Formula  Space group  System  Method  Remark  Calculated Eg [eV]  experiment
LaIrGeN  -  (100) film, about 10 Å thick (on the ordered crystal's own axes), with Co for the outermost Ir  r²SCAN  -  0.00  -
FeCoPt6Cu8  #2  -  WC  -  0.00  -
CaSb  #194  (10-10)-oriented surface, 12.3 Å slab  MS-PBEl  -  0.00  -
Cs4CdHgTe4  #23  -  DD-r²SCANH  -  3.00  -
Y2Ir2O7  Fd-3m  -  r²SCAN  -  0.00  band gap 0.4 eV (optical conductivity at low temperature)
CuNb2O6  P-1  (100) surface, 10.9 Å film  HSE06  not the ground state  3.22  CuNb2O6 (phase not stated): band gap 1.9 eV (powder, p-type, solution combustion synthesis, calcined at 600 C)
Pb4S3  #12  -  LDA  -  0.00  -
TiAgAl5  Cm  -  HSEsol  -  0.00  -
Zr3Ni4Bi2Sb2  #121  -  PBEsol  -  0.41  -
SrMg4  #87  (101)-oriented surface, 12.8 Å slab  HISS  -  0.00  -
SrCa2Al  #99  (110)-oriented surface, 8.2 Å slab  HSE06  -  0.00  -
CaIr4Si2  #136  (001)-oriented surface, 9.6 Å slab  r²SCAN  -  0.00  -
CdS  #160  (11-20)-oriented surface, 6.2 Å slab  HSE12s  -  2.96  bulk CdS (P63mc): band gap 2.42 eV
RuCo2Ni  #187  (11-20)-oriented surface, 3.8 Å slab  HSE06  -  0.00  -
IrRh  #59  (001)-oriented surface, 10.8 Å slab  PBEsol+DMFT  -  0.00  -
LiAuH2  #166  (11-20)-oriented surface, 7.8 Å slab  mTASK  -  2.50  -
HfCo2Ni2Ga3  #115  -  MS2  -  0.00  -
Mg2Cd3STe4  #44  (100)-oriented surface, 6.7 Å slab  HSE06  -  2.76  -
SrNiIn4  #63  (110)-oriented surface, 12.9 Å slab  HSE06  -  0.00  -
Sr2Ni3  -  film, in (100) orientation,, thickness of about 8 Å, with substitution of the outermost Sr by Eu  HISS  -  0.00  -
Ir7Rh3  #12  (010)-oriented surface, 5.7 Å slab  PBEsol  -  0.00  -
TiCoAl  #63  (010)-oriented surface, 10.4 Å slab  LDA  -  0.00  -
BaCu2GaS4  #121  (100)-oriented surface, 6.3 Å slab  PBEsol  -  0.00  -
Ba8ZnGa2  C2/m  (110) surface, 11.0 Å film  HSE06  -  0.00  -
IrNiSe4  #12  two-dimensional crystal, 2-layer-thick film  r²SCAN-L  -  0.00  -
LaCuGa3  Fmm2  -  HSE06  -  0.00  LaCuGa3 (I4mm): band gap 0 eV (a metal, no gap)
Sr3Au4Al2  C2/m  -  HSE06  -  0.00  -
Nb3VO8  #6  -  HSE06  -  0.00  -
Y4N2Te3  #12  -  HSEsol  -  1.53  -
La2AuCu  #31  (110)-oriented surface, 7.9 Å slab  HSE06  -  0.00  -
CaSn2Bi2  R-3m  (10-11) surface, 11.6 Å film  HSE06  -  0.00  -
SbTeCl  P3m1  sheet, 2 layers  HISS+SOC  -  0.73  -